Computed values

Ir7Ga (Fm-3m), elements: metals by DFT-PBEsol → energy of the cheapest swap of two unlike atoms 0.22 eV
intermetallic Dy₅Zn₃ (P4/mmm, no. 123) by DFT-r2SCAN → shear modulus 31 GPa, Young's modulus 79 GPa
ordered Mg₀.₇₅Cd₀.₂₅S (R3̄m, no. 166) by r2SCAN+rVV10 → bulk modulus 83 GPa
monoclinic LaBiOS₂ by r2SCAN+rVV10 → volume 23 Å³/atom
CdGaSbS (Pca2₁, no. 29) by r2SCAN+rVV10 → calculated band gap 1.0 eV
KSnAs (P63mc) by DFT-r2SCAN → energy of the cheapest swap of two unlike atoms 1.17 eV
mercury cadmium palladium oxide (Hg₈Cd₇PdO₁₆) (C2/m, no. 12), (130) facet by DFT-PBEsol → surface energy 0.5 J/m2
Zn₂Si₂AsP₃(101) slab (C2, no. 5) by r2SCAN+rVV10 → surface energy 1.1 J/m2
cubic Laves phase LaAl2 (Fd-3m) by DFT-r2SCAN → resistivity at 300 K of a square wire 8 nm wide in r2SCAN 72.6 μΩ cm
HfZrC2 (P4/nmm) by DFT-r2SCAN → formation energy -1.0 eV/atom
intermetallic Sr₂Pd(001) slab (Pnma, no. 62) by DFT-r2SCAN → work function 2.5 eV
intermetallic FeCo₆ (C2/m, no. 12), neutral Co-site vacancy (VCo), cobalt-rich environment by DFT-r2SCAN → formation energy 1.7 eV
Cs₂₄Cr₇O₂₅(SeO₃) (P1, no. 1) by DFT-HSE06 (remark: the magnetic order is undecided) → largest atomic moment 1.49 μB, magnetisation 0.02 T, lead of parallel spins over the best other order -27 meV per magnetic atom
YSc15Ge16O56 (R-3m) by DFT-r2SCAN → magnetic moment 0.0 μB/atom
intermetallic Lu₂Co₂Al (Immm, no. 71) by DFT-r2SCAN → volume 17 Å³/atom
ordered UGe₁.₅Si₁.₅(112) slab (Pmmm, no. 47) by DFT-r2SCAN → work function 3.9 eV
Bi2(SeO3)2(SeO4) (C2/c) by r2SCAN+rVV10 → shear modulus 24 GPa, Young's modulus 62 GPa
Zr15GaSi16 (C2), dilute Ga solute by DFT (LDA) (remark: with the Ga on Si) → heat of solution of the dopant -0.98 eV, heat of solution of the dopant at saturation -0.15 eV, change of volume by one atom of the dopant 2.4 Å³, binding energy of the dopant with a vacancy -0.27 eV
CoSi₃₅C₃₆ (P3m1, no. 156) by DFT-r2SCAN (remark: the magnetic order is undecided) → magnetic moment 0.0 μB/atom
ruthenium niobium oxide (RuNbO₄) (Cmmm, no. 65) by DFT-r2SCAN → shear modulus 84 GPa, Young's modulus 228 GPa
intermetallic Ir₃Zn (Imm2, no. 44) by DFT-r2SCAN → density 18.99 g/cm³, energy above competing phases -2 meV/atom, cohesive energy 5.83 eV/atom, states at Fermi level 0.44 per eV per atom
LaCuOS (P4/nmm) by DFT-HSE06 → calculated least direct gap 2.99 eV, calculated band gap with spin-orbit coupling 2.98 eV, density 6.12 g/cm³, energy above competing phases -30 meV/atom [expt.: band gap = 3.1 eV (298 K), band gap = 3.1 eV, density = 6.14 g/cm³ (measured density)]
potassium sodium gold phosphide (K₃Na₂AuP₂) (P6₃/mmc, no. 194) by DFT-HSE06 → calculated least direct gap 1.27 eV, calculated band gap with spin-orbit coupling 1.21 eV
Mg2V2O7 (P-1) by DFT-r2SCAN → formation energy -2.8 eV/atom [expt.: formation enthalpy = -2835.9 kJ/mol (triclinic, 298 K)]
Al₂Se₂S (Cc, no. 9) by DFT-r2SCAN → volume 24 Å³/atom
magnesium aluminum oxide (Mg₃Al₁₄O₂₄) (Cm, no. 8) by DFT-HSE06 → calculated band gap 6.4 eV
intermetallic Ta₃Al(111) slab (Pm3̄n, no. 223) by r2SCAN+rVV10 → work function 4.0 eV
Cu₁₀Hg₃Zn₂Sn₅S₂₀ (C2, no. 5), As at an interstitial site (Asᵢ) by r2SCAN, against HSE06's band edges → defect's donor level, below the conduction-band bottom 0.19 eV, defect's acceptor level, above the valence-band top 0.85 eV, defect's deepest level, from the nearer band edge 0.19 eV
strontium magnesium vanadium oxide (Sr₁₁MgV₂₄O₇₂) (Pm, no. 6) by DFT-r2SCAN → magnetic moment 0.0 μB/atom
yttrium aluminum nitride (YAl₂N₃) (Cmc2₁, no. 36), Ag at an interstitial site (Agᵢ) by r2SCAN, against HSE06's band edges → defect's donor level, below the conduction-band bottom 0.11 eV, defect's acceptor level, above the valence-band top 3.27 eV, defect's deepest level, from the nearer band edge 0.46 eV
BiIn3Te4 (I4/mmm), (100) surface by r2SCAN+rVV10 → work function 4.4 eV
magnesium zirconium nitride (MgZr₄N₅) (I4/m, no. 87) by DFT-r2SCAN → magnetic moment 0.0 μB/atom